Calculated properties

When the (001) surface of diamond cubic Si (No. 227) (4.1 Å film, hydrogen-capped) is calculated with LDA, the electron affinity is 3.68 eV. We ran vdW-DF-cx on a 2D sheet of P-AuBr (2 layers) and found that its electron affinity is 3.81 eV. When a 2D sheet of MnP2SnSe6 is calculated with HSE06, the electron affinity is 3.83 eV. We ran PBEsol on the (10-10) surface of wurtzite CdO (12.6 Å film) and found that its electron affinity is 5.43 eV. When a 2D sheet of ordered AlSe0.5S0.5 (No. 156) (4 layers) is calculated with LDA, the electron affinity is 4.40 eV. When the (11-20) surface of InGaZnO4 (No. 160) (6.6 Å film) is calculated with PBE, the electron affinity is 4.39 eV. When the (010) surface of Nb2AsP (Imm2) (3.4 Å film) is calculated with PBE, the electron affinity is 4.79 eV. When a 2D sheet of In2NCl (No. 31) (2 layers) is calculated with PBE+D3(BJ), the electron affinity is 4.76 eV. When the (11-20) surface of GaAl4Sb5 (R3m) (4.3 Å film) is calculated with BLYP+D3, the electron affinity is 3.10 eV. We ran PBE on the (11-20) surface of In5P4As (R3m) (6.4 Å film) and found that its electron affinity is 4.46 eV. We ran PBEsol+D3 on a 2D sheet of Bi2Sb2Se3Te3 (No. 6) (1 layer) (remark: doubtful) and found that its electron affinity is 4.89 eV. As measured, BN (cubic, F-43m) has an electron affinity of -0.3 eV. When a 2D sheet of BN (No. 187) (2 layers) is calculated with HSE06 (remark: doubtful), the electron affinity is 0.87 eV. We ran PBE on the (11-20) surface of LiBSe2 (No. 156) (7.0 Å film) and found that its electron affinity is 3.40 eV. Experiment gives SnSe (orthorhombic (GeS-type, Pnma)) an electron affinity of 4.03 eV ((100) face, photoemission plus optical absorption). When a 2D sheet of orthorhombic SnSe (No. 62) (1 layer) is calculated with optB86b-vdW (remark: doubtful: the k-points may have missed a band edge, or a crossing of bands), the electron affinity is 3.49 eV. When a 2D sheet of brucite MgH2O2 (2 layers) is calculated with r²SCAN+D3(BJ), the electron affinity is 0.59 eV. We ran HSE06@PBE on a sheet of MoSeS (C2/m) (1 layer) and found that its electron affinity is 3.58 eV. When the (010) surface of Zn5S2Se2Te (No. 44) (6.0 Å film) is calculated with PBEsol (remark: doubtful: the cells may differ in a second way, such as a distortion that only some of them made, so their differences needn't come from the stated change), the electron affinity is 3.75 eV. In experiments on the (110) surface of ZnS (F-43m), the electron affinity is 3.8 eV ((110) face, photoemission ionisation energy minus band gap). We ran HSE06@PBE on the (110) surface of zinc-blende ZnS (No. 216) (3.8 Å film) and found that its electron affinity is 2.95 eV. Experimentally, HgTe (F-43m) has an electron affinity of 5.5 eV. We ran PBE on the (10-10) surface of cinnabar-type HgTe (6.9 Å film) and found that its electron affinity is 4.12 eV. When a 2D sheet of ordered In0.75Ga0.25Te (No. 6) (3 layers) is calculated with PBE+D3(BJ) (remark: doubtful), the electron affinity is 4.28 eV. When a 2D sheet of WSSe (No. 8) (1 layer) is calculated with PBE+D3(BJ) (remark: doubtful), the electron affinity is 3.95 eV. We ran LDA+U on a 2D sheet of FeOCl (No. 59) (2 layers) (remark: doubtful) and found that its electron affinity is 6.04 eV. When the (100) surface of Ge2Si5C (No. 82) (5.3 Å film) is calculated with PBE, the electron affinity is 4.24 eV. When the (10-10) surface of AlInO3 (No. 194) (5.7 Å film) is calculated with HSE06@PBE, the electron affinity is 4.06 eV.